Simulation summary

r²SCAN run on cubic Li₂S finished: relative energy of the rutile phase = 113 meV atom⁻¹
r²SCAN run on MnRuAl2 [P4/mmm] finished: formation energy from the elements = -0.6 eV/atom
r²SCAN run on rock-salt CrN finished: max. atomic moment = 2.33 μ_B, volume magnetization μ_0M = 0.00 T, energy gain of the FM state over the most stable alternative spin configuration = -249 meV per magnetic atom; vs experiment: ordered moment = 2.4 μB (for Cr, in the orthorhombic phase below the Néel point, by neutron diffraction)
r²SCAN run on La₂Mn₃Cu₉As₇ [P6̄, No. 174] finished: bulk modulus B = 101 GPa
r2SCAN+rVV10 run on MnFe2B4 [Immm], (114) surface finished: surface energy = 2.5 J/m2
HSE run on spinel ZnIn2O4 [Fd-3m] finished: volume = 13 Å3/atom
r²SCAN run on NaAlP [P3̄m1, No. 164] finished: bulk modulus B = 25 GPa
r2SCAN+rVV10 run on BaSc₂Te₄ [Pnma, No. 62] finished: ρ = 5.49 g/cm^3, decomposition energy (negative if stable) = -32 meV atom⁻¹, cohesive energy E_c = 4.62 eV/atom